{"compound": "NiPt", "space_group": "P-6m2", "method": "PET-OMat-S (machine-learned potential)", "cell volume per atom [Å³ per atom]": 13.5}
{"compound": "rock-salt MgSe", "space_group": "Fm-3m", "method": "CHGNet 0.3.0 (machine-learned potential)", "cell volume per atom [Å³ per atom]": 20.8}
{"compound": "Li2BiAsO6", "space_group": "R3", "method": "DFT-LDA", "cell volume per atom [Å³ per atom]": 10.6}
{"compound": "rhombohedral praseodymium aluminate", "method": "GGA-PBE", "cell volume per atom [Å³ per atom]": 10.8, "experiment": "volume 10.78 Å³/atom (diffraction)"}